Simulation summary

1. CaCu5-type YCu5: GGA-PBEsol a-axis length 4.976 Å, c lattice constant 4.030 Å, ρ_calc 7.815 g/cm3, mean NN distance 2.541 Å [observed: a = 5.005, c = 4.097 Å (diffraction)]
2. CaZnO2 (P-4m2, no. 115), +0.75% biaxial strain in the (001) plane: GGA-PBEsol a-axis length 3.848 Å, c lattice constant 3.472 Å, ρ_calc 4.440 g/cm3, mean NN distance 2.067 Å, shortest O nearest-neighbour distance 2.004 Å, maximum first-shell bond length around oxygen 2.255 Å
3. In6AlP7 (I-4m2, no. 119): LDA a-axis length 4.086 Å, c lattice constant 40.35 Å, ρ_calc 4.597 g/cm3, mean NN distance 2.491 Å
4. Sr2CoVO6 (P4/mmm, no. 123), at 16 GPa: GGA-PBEsol a-axis length 3.723 Å, c lattice constant 7.293 Å, ρ_calc 6.260 g/cm3, mean NN distance 1.979 Å, shortest V nearest-neighbour distance 1.803 Å, maximum first-shell bond length around vanadium 1.862 Å
5. ordered In1.5Ga0.5S3 (R3, no. 146), -3% biaxial strain in the (0001) plane: r²SCAN a-axis length 6.300 Å, c lattice constant 17.89 Å, ρ_calc 4.915 g/cm3, mean NN distance 2.470 Å, shortest In nearest-neighbour distance 2.518 Å, maximum first-shell bond length around indium 2.702 Å
6. AuSbS2 (C2/m, no. 12), at 1 GPa: GGA-PBE a-axis length 6.978 Å, unit-cell parameter b 3.857 Å, c lattice constant 7.352 Å, ρ_calc 7.385 g/cm3, mean NN distance 2.624 Å, shortest S nearest-neighbour distance 2.569 Å
7. CdFeO2 (Pmmm, no. 47): GGA-PBE a-axis length 3.180 Å, unit-cell parameter b 3.307 Å, c lattice constant 4.595 Å, ρ_calc 6.883 g/cm3, mean NN distance 2.294 Å
8. BaBi2Te4, sheet: r²SCAN a-axis length 4.552 Å, mean NN distance 3.205 Å, geometric thickness (center to center of the outermost atoms) 11.74 Å
9. LiNbO3-type zinc metagermanate (R3c, no. 161), -1% biaxial strain in the (0001) plane: GGA-PBEsol a-axis length 4.984 Å, c lattice constant 13.20 Å, ρ_calc 6.527 g/cm3, mean NN distance 1.890 Å, shortest O nearest-neighbour distance 1.872 Å, maximum first-shell bond length around oxygen 1.964 Å
10. NbW2Mo3 (C2/m, no. 12), -0.8% biaxial strain in the (010) plane: r²SCAN a-axis length 9.447 Å, unit-cell parameter b 4.543 Å, c lattice constant 5.457 Å, ρ_calc 12.98 g/cm3, mean NN distance 2.723 Å, shortest W nearest-neighbour distance 2.720 Å
11. KBiRu2O6 (P4/mmm, no. 123): r²SCAN a-axis length 4.004 Å, c lattice constant 7.532 Å, ρ_calc 7.511 g/cm3, mean NN distance 2.097 Å
12. PbGe2C (P3m1): rev-vdW-DF2 a-axis length 3.248 Å, c lattice constant 8.592 Å, ρ_calc 7.709 g/cm3, mean NN distance 2.248 Å, shortest C nearest-neighbour distance 1.961 Å, maximum first-shell bond length around carbon 1.961 Å
13. LaYAl2O6 (I-42m, no. 121), +2.4% biaxial strain in the (001) plane: GGA-PBEsol a-axis length 5.384 Å, c lattice constant 7.417 Å, ρ_calc 5.836 g/cm3, mean NN distance 1.999 Å, shortest Y nearest-neighbour distance 2.331 Å, maximum first-shell bond length around yttrium 2.692 Å
14. brannerite-type cadmium metavanadate: GGA-PBEsol a-axis length 9.377 Å, unit-cell parameter b 3.540 Å, c lattice constant 6.951 Å, ρ_calc 4.861 g/cm3, mean NN distance 1.781 Å, conventional unit cell angle β 113.2 degrees [observed: a = 9.359, b = 3.568, c = 6.98 Å (crystal structure determination, on the paper's own axes), density 4280 kg/m³]
15. GeSi4C7 (P-6, no. 174): PBE+D3(BJ) a-axis length 5.229 Å, c lattice constant 6.512 Å, ρ_calc 2.898 g/cm3, mean NN distance 1.674 Å, shortest Ge nearest-neighbour distance 1.949 Å, maximum first-shell bond length around germanium 1.949 Å
16. ordered W0.5Mo0.5N (P3m1, no. 156), -2.4% biaxial strain in the (0001) plane: GGA-PBE a-axis length 2.789 Å, c lattice constant 11.67 Å, ρ_calc 13.00 g/cm3, mean NN distance 2.147 Å, shortest N nearest-neighbour distance 2.121 Å, maximum first-shell bond length around nitrogen 2.237 Å
17. ScBSe3 (I-4m2, no. 119), +1.5% biaxial strain in the (001) plane: GGA-PBE a-axis length 3.679 Å, c lattice constant 15.63 Å, ρ_calc 4.596 g/cm3, mean NN distance 2.348 Å, shortest B nearest-neighbour distance 2.180 Å, maximum first-shell bond length around boron 2.180 Å
18. SrCd3F8 (Pm-3m, no. 221), at 6 GPa: GGA-PBEsol a-axis length 5.393 Å, ρ_calc 6.107 g/cm3, mean NN distance 2.322 Å, shortest F nearest-neighbour distance 2.315 Å, maximum first-shell bond length around fluorine 2.769 Å, ΔV/V -5.186 %
19. CaYAlO4 (I4mm): GGA-PBE a-axis length 3.676 Å, c lattice constant 11.87 Å, ρ_calc 4.554 g/cm3, mean NN distance 2.001 Å
20. Zn3Ga (Immm), +1% biaxial strain in the (001) plane: GGA-PBE a-axis length 2.636 Å, unit-cell parameter b 5.034 Å, c lattice constant 10.06 Å, ρ_calc 6.613 g/cm3, mean NN distance 2.636 Å, shortest Ga nearest-neighbour distance 2.636 Å
21. TaN (P-62m): GGA-PBEsol a-axis length 5.183 Å, c lattice constant 2.899 Å, ρ_calc 14.40 g/cm3, mean NN distance 2.078 Å, shortest N nearest-neighbour distance 2.039 Å, maximum first-shell bond length around nitrogen 2.155 Å [observed: a = 5.191, c = 2.906 Å (ε, hexagonal), density 14.36 g/cm³ (hexagonal, theoretical density)]
22. SnGe3Si2N8 (Pm, no. 6), -1.5% uniaxial strain along [100]: GGA-PBEsol a-axis length 7.789 Å, unit-cell parameter b 3.077 Å, c lattice constant 8.043 Å, ρ_calc 4.935 g/cm3, mean NN distance 1.797 Å, shortest Si nearest-neighbour distance 1.705 Å
23. Pd2Ni2GeSi3 (Pm, no. 6), +1% biaxial strain in the (001) plane: GGA-PBEsol a-axis length 5.448 Å, unit-cell parameter b 3.439 Å, c lattice constant 5.843 Å, ρ_calc 7.389 g/cm3, mean NN distance 2.351 Å, shortest Ge nearest-neighbour distance 2.335 Å
24. Ge2Si3C3Sn2 (R3m, no. 160): rev-vdW-DF2 a-axis length 3.293 Å, c lattice constant 53.41 Å, ρ_calc 4.995 g/cm3, mean NN distance 2.111 Å